{"compound": "YLiRb₂F₆", "space_group": "#225", "method": "r²SCAN", "remark": "without LO-TO splitting", "ω_max(Γ) [cm-1]": 487}
{"compound": "InSb2S4Cl", "space_group": "P21/m", "method": "HSE06", "theoretical bandgap energy [eV]": 1.34, "measured": "InSb2S4Cl (C2/m): band gap 1.8 eV (UV-vis diffuse reflectance)"}
{"compound": "Cs2CdTe2", "space_group": "Ibam", "method": "r2SCAN+rVV10", "average volume per atom [Å³ per atom]": 44.9}
{"compound": "tungsten(VI) oxide (WO₃)", "space_group": "#38", "method": "r²SCAN", "theoretical bandgap energy [eV]": 1.85, "measured": "WO3 (phase not stated): band gap 2.7 eV (indirect, approximate)"}
{"compound": "zirconium monoarsenide (ZrAs)", "space_group": "#225", "method": "r²SCAN", "bulk resistivity at room temperature [μΩ cm]": 41.1, "measured": "ZrAs (P63/mmc): resistivity 393 μΩ cm (powder, 300 K, four-lead)"}
{"compound": "LiMg2Au", "space_group": "F-43m", "method": "r²SCAN", "crystallographic density Dx [g/cm^3]": 6.01, "formation energy with respect to competing phases [meV per atom]": 126, "cohesive energy (E_coh) [eV per atom]": 2.47, "DOS at EF [per eV per atom]": 0.30}
{"compound": "RbBr₂F", "space_group": "#123", "method": "HSE06", "theoretical bandgap energy [eV]": 2.81}
{"compound": "BeSe₂C₂N₂", "space_group": "#43", "method": "r2SCAN+rVV10", "net magnetization [μ_B/atom]": 0.00}